DFT results

| Crystal | Symmetry | System | experiment | Theory | Remark | Computed smallest direct gap [eV] |
|---|---|---|---|---|---|---|
| InLuN2 | #156 | in the unit cell of ScInN2 | - | DFT-LDA | - | 1.388 |
| titanium disulfide | #29 | - | - | r2SCAN meta-GGA | - | 0.692 |
| FeOCl-type zirconium nitride bromide | - | in the unit cell of ZrNI | - | PBE+D3(BJ) | - | 1.771 |
| cubic calcium zirconate | #221 | - | - | PBE0 | - | 6.110 |
| PbTiO2S | Amm2 | - | - | optB86b-vdW | - | 1.323 |
| ZrSi5N8 | Pm | -2.4% biaxial strain in the (100) plane, other dimensions held | - | HSE06@PBE | - | 4.099 |
| 2H-tungsten diselenide | #194 | pressure: 6 GPa | WSe2 (P63/mmc): smallest direct gap = 1.69 eV (as the energy of the A exciton, extrapolated to 0 K, by reflectance contrast spectroscopy, on a flake 20 nm thick) | DFT-LDA | - | 1.499 |
| AlO3Sc | #156 | pressure: 4.5 GPa | - | B3LYP | - | 6.063 |
| PtSSe3Zr | #6 | - | - | DFT-LDA | doubtful: the gap is so narrow that the bands may be crossed or inverted | 0.551 |
| WMoTe4 | - | sheet | - | HSE06@PBE | - | 1.649 |
| molybdenum sulfide selenide | #164 | +1.6% (0001) biaxial strain | - | GFN1-xTB (tight binding) | doubtful: it relaxed to a cell whose proportions differ from the given one's by over 8% | 0.473 |
| GeZr2O6 | Immm | - | - | HSE06@PBE | - | 2.631 |
| β-Mg3As2 | P-3m1 | +2% biaxial strain in the (10-10) plane, other dimensions held | unstrained Mg3As2 (cubic, Ia-3): band gap = 2.6 eV | HSE06@PBE | - | 1.481 |
| GaAl3N4 | P-43m | -2% biaxial strain in the (001) plane | Al0.75Ga0.25N (alloy, wurtzite, P63mc): band gap = 5.25 eV (film, 300 K, deep-UV photoluminescence) | DFT (PBEsol) | - | 3.210 |
| AlGaInO6Sc | #146 | ε_[0001] = +1%, uniaxial | - | DFT (PBE) | - | 3.147 |
| Ga6N8SiZn | #6 | pressure: 12 GPa | - | PBEsol+D3 | - | 1.970 |
| ordered Ta0.5Nb0.5I4 | #89 | - | - | HSE06 hybrid DFT | doubtful: the step to a band edge, which was taken from another method's bands, may not hold here | 0.415 |
| ferroelectric orthorhombic zirconium dioxide | - | +2.4% [100] uniaxial strain, lateral dimensions fixed | unstrained ZrO2 (monoclinic, P21/c): smallest direct gap = 5.3 eV (electron energy loss spectroscopy) | HSE06@PBE | - | 6.035 |
| tin dioxide | #180 | - | SnO2 (P42/mnm): band gap = 3.6 eV (n-type) | r2SCAN meta-GGA | - | 2.651 |
| AsO4Ta | #63 | - | - | r2SCAN+rVV10 | - | 2.104 |
| NbO7Y3 | #65 | - | - | HSE06@PBE | - | 4.779 |
| tetragonal BaTiO3 | P4mm | - | smallest direct gap = 3.05 eV (298 K, optical absorption) | GW (G0W0@PBEsol) | - | 3.750 |
| GaAlBN3 | P3m1 | at 3 GPa | - | DFT (PBE) | - | 3.278 |
| zincblende Si0.5Ge0.5 | - | - | - | DFT-LDA | - | 1.721 |
| CrMoS4 | #187 | -1.2% (0001) biaxial strain | - | r2SCAN+rVV10 | - | 0.806 |
| gallium(III) oxide | #9 | - | Ga2O3 (β, C2/m): smallest direct gap = 4.9 eV (ARPES) | HSE06@PBE | - | 4.478 |
| O5TaV | #107 | in the unit cell of TaNbO5 | - | r2SCAN+rVV10 | - | 0.298 |
| indium(I) bromide | #63 | pressure: 4.5 GPa | InBr (Cmcm) at ambient pressure: smallest direct gap = 2.33 eV (2 K, polarised reflection) | DFT (PBE) | - | 0.796 |
| LiNbS3 | #161 | - | - | HSE06@PBE | - | 1.889 |
| BaCdS2 | R-3m | at 6 GPa | - | PBE+D3(BJ) | - | 2.126 |
| CdCl6Cs2Pb | #123 | +0.5% (001) biaxial strain | - | HSE06@PBE | - | 3.079 |
| BaO6SrZr2 | #44 | -3% biaxial strain in (010), no Poisson relaxation | - | DFT (PBEsol) | - | 3.687 |